r²SCAN+rVV10 predicts that CsCrCl3 (Pbcn, No. 60) has a magnetization M of 0.00 μ_B/atom.

r²SCAN+rVV10 gives ThI3Cl (P21/c) a mass density of 5.64 g/cm3, an energy relative to competing phases of -6 meV/atom and a cohesive energy of 4.11 eV/atom.

DFT-r2SCAN gives Cs2Fe2O3Se (Pnc2, No. 30) a max. atomic moment of 3.38 μ_B, a volume magnetization μ0M of 0.00 T and a ferromagnetic stabilization energy relative to the lowest competing magnetic order of -518 meV per magnetic atom.

DFT-PBE predicts that RePt8Pb (P4/m, No. 83) has a volume of 16.3 Å³/atom.

DFT-r2SCAN predicts that VSbO4 (P-421m) has a magnetization M of 0.00 μ_B/atom.

DFT-HSE06 gives CsNaTiO3 (Cmcm, No. 63) a computed band gap of 5.16 eV.

r²SCAN+rVV10 predicts that Gd(OH)2Cl (P2_1/m, No. 11) has a formation energy of -2.33 eV/atom.

the Bethe-Salpeter equation (on r²SCAN's bands) gives BaCdSi2O6 (C2/c, No. 15) (gap: HSE06) a BSE-calculated electron–hole binding energy of the lowest-lying spin-singlet exciton of 0.611 eV and a ΔEST of 192.8 meV.

DD-r²SCANH predicts that BeClF (Cc, No. 9) has an Eg^dir − Eg (DD-r2SCANH) of 0.41 eV.

DFT-r2SCAN predicts that Cu2ZrIn (Fm-3m, No. 225) has a mass density of 8.49 g/cm3, an energy relative to competing phases of -30 meV/atom, a cohesive energy of 4.25 eV/atom and a DOS at EF of 0.32 per eV per atom.

DFT-r2SCAN predicts that Sr2GeTcO6 (P4/mmm, No. 123) has a magnetization M of 0.00 μ_B/atom.

DFT-r2SCAN predicts that BaCuF4 (Cmc2_1, No. 36) has a volume of 14.4 Å³/atom. When it is measured, the volume is 14.46 Å³/atom (diffraction).

DFT-HSE06 predicts that SbAsTe2I2 (C2/m, No. 12) has a computed band gap of 1.05 eV.

r²SCAN+U gives CoMn(TeO3)2 (Pmc2_1, No. 26) a formation energy of -1.37 eV/atom.

DFT-r2SCAN gives Cl2O (I4_1/amd, No. 141) a magnetization M of 0.00 μ_B/atom.

DFT-HSE06 predicts that Cs2CeAt6 (P6_3mc, No. 186) has a computed band gap of 1.45 eV.

DFT-r2SCAN gives Ti2FeCu3Al2 (Pn-3m, No. 224) a volume of 13.3 Å³/atom.

DFT-r2SCAN predicts that EuNi2P2 (I4/mmm, No. 139) has a magnetization M of 0.00 μ_B/atom.

HSEsol gives Cs3Au3Sb2 (R-3m, No. 166) a computed band gap with SOC of 1.58 eV and an energy relative to competing phases of -39 meV/atom.

r²SCAN+U predicts that CuMnWCl6 (P3) (remark: the magnetic order is undecided) has a max. atomic moment of 4.44 μ_B, a volume magnetization μ0M of 0.11 T and a ferromagnetic stabilization energy relative to the lowest competing magnetic order of -7 meV per magnetic atom.

DFT-PBE predicts that Mn2GeSe4 (P-42m) has a magnetization M of 0.00 μ_B/atom.

derived from r²SCAN and from the RPA on formation and cohesion (on PBE's orbitals) gives B2 ZrOs a formation-energy correction from the random phase approximation of 0.05 eV/atom.

DFT-PBE gives TlBeF3 (Pnma, No. 62) a computed band gap of 4.88 eV.

DFT-r2SCAN gives Rb2SiF6 (P-3m1, No. 164) a computed band gap of 8.36 eV.

r²SCAN+rVV10 gives Na2Be(CO3)2 (P-1, No. 2) a magnetization M of 0.00 μ_B/atom.

DFT-r2SCAN predicts that Sr4MnO5 (Pmn2_1, No. 31) has a mass density of 4.97 g/cm3, an energy relative to competing phases of 44 meV/atom and a cohesive energy of 5.20 eV/atom.

DFT-PBE gives orthorhombic IrSi a mass density of 12.71 g/cm3, an energy relative to competing phases of -33 meV/atom, a cohesive energy of 6.63 eV/atom and a DOS at EF of 0.40 per eV per atom. As measured, it has a density of 13.1 g/cm³.

r²SCAN+D3 predicts that RbAuCl3 (I4/mmm, No. 139) has a magnetization M of 0.00 μ_B/atom.

r²SCAN+rVV10 predicts that HgCdSe2 (Pna2_1, No. 33) has a mass density of 6.81 g/cm3, an energy relative to competing phases of 19 meV/atom and a cohesive energy of 2.34 eV/atom.

DFT-r2SCAN predicts that Na2PtC2 (P-3m1) has a magnetization M of 0.00 μ_B/atom.

r²SCAN0 gives Cs2NaAl3F12 (P4332) a volume of 14.1 Å³/atom. In the lab, Cs2NaAl3F12 (R-3m) shows a volume of 14.44 Å³/atom (diffraction).

r²SCAN+rVV10 predicts that Tl2TiO3 (Pnma) has a volume of 18.6 Å³/atom.